orthorhombic hafnium germanate (HfGeO4) (space group Cmmm, No. 65), -1% biaxial strain parallel to (001); DFT-LDA; maximum distance from O to its first-shell neighbors: 2.052 Å; strain perpendicular to the (001) plane: 0.685 %
Cu2SeTe (space group P-6m2), -0.8% uniaxial strain along [0001]; DFT (PBEsol); minimum optical phonon frequency ω_min at the Γ point (imaginary modes negative): 87.38 1/cm
tetragonal ordered NiGa0.5Al0.5 (space group P4/mmm, No. 123); SCAN; DOS near E_F (about ±0.2 eV): 0.423 states/eV per atom; ⟨v_F⟩: 6.930 10⁵ m/s
A15 V3Ge (space group Pm-3n, No. 223); DFT (PBEsol); DOS near E_F (about ±0.2 eV): 1.495 states/eV per atom
orthorhombic Fe2CoCu (space group Cmmm, No. 65); EAM (force field); Voigt–Reuss–Hill shear modulus: 41.38 GPa; VRH-averaged elastic modulus E: 112.3 GPa; VRH Poisson's ratio: 0.357; longitudinal sound velocity v_l (polycrystalline): 4.733 km s⁻¹; polycrystalline transverse sound velocity: 2.231 km s⁻¹; Debye temperature from elastic constants: 329.3 K
GaAlPAs (space group Pmm2), -1.6% uniaxial strain along [010]; WC; reciprocal of the direction-averaged inverse hole effective mass: 0.210 mₑ
hexagonal InGa2P3 (space group P6_3mc, No. 186); DFT (PBEsol); Debye temperature from elastic constants: 369.5 K
trigonal Co3Pd5Ni2 (space group P3m1, No. 156); SevenNet-l3i5 (machine-learned potential); elastic modulus C44: 50.51 GPa; VRH Poisson's ratio: 0.354; longitudinal sound velocity v_l (polycrystalline): 5.136 km s⁻¹; polycrystalline transverse sound velocity: 2.444 km s⁻¹; Debye temperature from elastic constants: 344.6 K
cubic lanthanum aluminate (space group Pm-3m, No. 221), +1.6% biaxial strain parallel to (001); r2SCAN+D4 (remark: doubtful); reciprocal of the direction-averaged inverse hole effective mass: 0.919 mₑ
tetragonal Co2Pt3Si10 (space group I4/mmm, No. 139); SevenNet-l3i5 (machine-learned potential); minimum optical phonon frequency ω_min at the Γ point (imaginary modes negative): 41.58 1/cm
FePdAgIn (space group F-43m), at 4 GPa; SCAN; net magnetic moment μ: 0.8 Bohr magnetons per atom
ilmenite CdSnO3 (space group R-3), +1.6% uniaxial strain along [0001]; HSE06@PBE; calculated band gap: 2.7 eV [experimental value: unstrained CdSnO3 (ilmenite, R-3): band gap = 3.07 eV]
tetragonal FeCo7 (space group P4/mmm, No. 123), -1.5% axial strain in the [100] direction; vdW-DF-C09; DOS near E_F (about ±0.2 eV): 1.163 states/eV per atom; spin polarization near the Fermi level: -57.54 %; maximum site-projected spin moment: 2.551 Bohr magnetons
hexagonal MoReS4 (space group P-6m2, No. 187); LAK; DOS near E_F (about ±0.2 eV): 0.547 states/eV per atom
α-NaFeO2-type potassium bismuth sulfide; DFT (PBE); total (electronic + ionic) dielectric constant: 43
monoclinic Hg2MgZn3Se6 (space group Cc, No. 9); DFT (PBEsol); formation energy per atom: -0.6 eV/atom
NbSSe, two-dimensional crystal, ΔL/L_0 = +1.5% along the in-plane direction orthogonal to a shortest lattice vector, other dimensions clamped; GFN1-xTB (tight binding); DOS near E_F (about ±0.2 eV): 1.548 states/eV per atom; E_strained − E_unstrained: 1.165 meV per atom; uniaxial membrane stress (negative in compression): 0.732 N/m
BaAuBi (space group P63/mmc), at 1 GPa; WC; volume: 31 Å³ per atom [experimental value: BaAuBi (P63/mmc) at ambient pressure: volume = 31.84 Å³/atom (diffraction)]
MgGeZnO3 (space group P3m1); DFT (PBE); reciprocal of the direction-averaged inverse hole effective mass: 4.572 mₑ
tetragonal lithium nickel oxide (LiNiO2) (space group P4/mmm, No. 123); SevenNet-0 (machine-learned potential); minimum optical phonon frequency ω_min at the Γ point (imaginary modes negative): 154.8 1/cm
breathing pyrochlore CuGaCr4S8; DFT (PBEsol); net magnetic moment μ: 0.8 Bohr magnetons per atom
Hf2AlB2 (space group Cmmm); DFT (PBEsol); formation energy per atom: -0.7 eV/atom
InBPAs (space group P3m1); DFT-LDA; bulk modulus K: 87 GPa
monoclinic InGaAl2O6 (space group Cm, No. 8); DFT (PBEsol); volume: 11 Å³ per atom
HfSiC2 (space group Cm); PET-MAD-S 1.6 (machine-learned potential) (remark: without LO-TO splitting); ω_max(Γ): 891 1/cm
orthorhombic GeSi2N4 (space group Imma, No. 74), under +2.25% shear between [010] and [001]; HSE06@PBE; calculated smallest valence-to-conduction band gap at the same k-point: 3.111 eV
L12 scandium trialuminide; r2SCAN meta-GGA (remark: doubtful); ⟨v_F⟩: 8.159 10⁵ m/s
tetragonal HfZrTi2O8 (space group P-4m2, No. 115), -2.4% biaxial strain parallel to (110); DFT (PBEsol) (remark: without LO-TO splitting); ω_max(Γ): 690 1/cm
monoclinic Na2LiBi3S6 (space group P2/m, No. 10); PET-MAD-S 1.6 (machine-learned potential); bulk modulus K: 63 GPa
molybdenum disulfide (MoS2), two-dimensional crystal; DFT (PBEsol); average two-dimensional elastic modulus E_2D: 133.1 N/m
tetragonal Ga2AlAs3 (space group I-4m2, No. 119); GFN1-xTB (tight binding); elastic modulus C44: 36.44 GPa; VRH Poisson's ratio: 0.294; Vickers hardness predicted by an empirical model: 4.257 GPa; longitudinal sound velocity v_l (polycrystalline): 4.553 km s⁻¹; polycrystalline transverse sound velocity: 2.459 km s⁻¹; Debye temperature from elastic constants: 286.4 K
tetragonal Li2PbNAs (space group P4/mmm, No. 123); DFT (PBE); bulk modulus K: 60 GPa